DFT results

Formula & Symmetry & Case & Theory & Result & measured \\
\hline
hexagonal ILa₂Ni₂ & P-6m2 & -1.5% biaxial strain in the (11-20) plane & DFT (PBEsol) & lattice constant a 4.035 Å; lattice constant c 8.576 Å; density 7.052 g/cm³; mean distance to the nearest neighbour 2.789 Å; shortest distance from I to its first shell of neighbours 3.406 Å; longest distance from I to its first shell of neighbours 3.407 Å & unstrained ILa2Ni2 (P-6m2): a = 4.139, c = 8.814 Å (296 K, X-ray diffraction) \\
orthorhombic ordered In₀.₅Al₀.₅P₀.₅Sb₀.₅ & Pmm2 & at 2 GPa & DFT (PBEsol) & lattice constant a 5.181 Å; lattice constant b 5.207 Å; lattice constant c 3.118 Å; density 5.815 g/cm³; mean distance to the nearest neighbour 2.679 Å & - \\
hexagonal AlC₂Nb₃ & P6₃/mmc & -1% uniaxial strain along [0001] & DFT (PBEsol) & lattice constant a 3.106 Å; lattice constant c 18.86 Å; density 6.949 g/cm³; mean distance to the nearest neighbour 2.284 Å; shortest distance from C to its first shell of neighbours 2.160 Å; longest distance from C to its first shell of neighbours 2.220 Å & - \\
CaPbTi2O6 & P4mm & +1.5% uniaxial strain along [110] & DFT (PBE) & lattice constant a 5.414 Å; lattice constant c 4.573 Å; density 5.439 g/cm³; mean distance to the nearest neighbour 1.978 Å; shortest distance from Pb to its first shell of neighbours 2.487 Å; longest distance from Pb to its first shell of neighbours 2.808 Å & - \\